PBEsol predicts that NbHf2C2N (P3m1) has an E_f of -1.2 eV per atom.
PBEsol predicts that LaPdCdCu (F-43m) has an E_f of -0.3 eV per atom.
PET-OMat-S (machine-learned potential) predicts that Ga6PAs2Sb3 (Pm) has an E_f of -0.2 eV per atom.
LDA gives BST50 (BaSrTi2O6) (P4mm) (remark: doubtful: it includes the strain energy of another functional's geometry) an E_f of -3.5 eV per atom.
LDA predicts that TaNb3S8 (P2/m) (remark: doubtful: it includes the strain energy of another functional's geometry) has an E_f of -1.2 eV per atom.
PBE predicts that Pb2Si3 (Cm) (remark: doubtful: it includes the strain energy of another functional's geometry) has an E_f of 0.4 eV per atom.
LDA predicts that HgZnTe2 (R3m) has an E_f of -0.2 eV per atom.
PBEsol gives BaHf2W2S6 (P4/mmm) an E_f of -1.1 eV per atom.
LDA predicts that Cs2Cd3N2Se (P6/mmm) (remark: doubtful: it includes the strain energy of another functional's geometry) has an E_f of 0.1 eV per atom.
PBEsol predicts that alpha-quartz silica (P3_221) has an E_f of -2.9 eV per atom. In the lab, it shows a formation enthalpy of -910.94 kJ/mol, or -3.1471 eV/atom (alpha quartz).
r2SCAN gives KRbSn2I6 (P4/mmm) (remark: doubtful: it includes the strain energy of another functional's geometry) an E_f of -1.1 eV per atom.
MACE-MPA-0 (machine-learned potential) gives KBiHf2O6 (P4/mmm) an E_f of -2.8 eV per atom.
MACE-MPA-0 (machine-learned potential) predicts that cubic barium zirconate (Pm-3m) (starting from the Amm2 structure) has an E_f of -3.4 eV per atom. When BaZrO3 (Pm-3m) is measured, the formation enthalpy is -1780 kJ/mol (298 K, Barin's thermochemical tables).
revPBE+D3(BJ) gives AgCu2Sn (Pm) (remark: doubtful: it includes the strain energy of another functional's geometry) an E_f of 0.0 eV per atom.
PBEsol gives Mg2Cu2S3Se (P3m1) an E_f of -0.7 eV per atom.
PBE gives Tb4Fe13B4 (Cmmm) an E_f of 0.0 eV per atom.